crystal  symmetry  case  lab value  functional  atomic volume [Å3/atom]
yttrium nickel boride YNi4B  P6/mmm, No. 191  +1.2% (10-10) biaxial strain  -  r2SCAN meta-GGA  12.3
lithium bismuth oxide LiBiO3  P21/c, No. 14  -  -  r2SCAN meta-GGA  13.5
HfTi3O8  C2/m  -  -  r2SCAN meta-GGA  10.9
rhombohedral BiFeO3  R3c, No. 161  at p = 3 GPa  BiFeO3 (R3c) at ambient pressure: volume 12.48 Å³/atom (diffraction)  PET-OMat-S (machine-learned potential)  12.6
titanium niobium selenide TiNbSe4  P-4m2, No. 115  -  -  MACE-MPA-0 (machine-learned potential)  21.4
NaCl-type MgTe  -  starting from the P3221 structure  MgTe (P63mc): volume 32.42 Å³/atom (diffraction)  PBE+D3(BJ)  25.4
zirconium chloride ZrCl4  P2/c, No. 13  -  volume 27.82 Å³/atom (diffraction)  PET-MAD-S 1.6+D3(BJ) (machine-learned potential)  27.4
CoNiSi4  R-3m  +1% biaxial strain in the (10-10) plane  -  GFN1-xTB (tight binding)  14.3
tin platinum sulfide SnPtS4  C2/m, No. 12  -  -  PBE+D3(BJ)  20.8
alpha-quartz SiO2  P3221, No. 154  at p = 3 GPa  SiO2 (P3221) at ambient pressure: volume 12.56 Å³/atom (diffraction)  DFT-LDA  11.5
Ba4OBr6  P63mc, No. 186  -2.25% [0001] uniaxial strain  -  DFT (PBE)  34.8
thortveitite-type Mg2As2O7  -  -  volume 11.77 Å³/atom (diffraction)  DFT (PBE)  12.5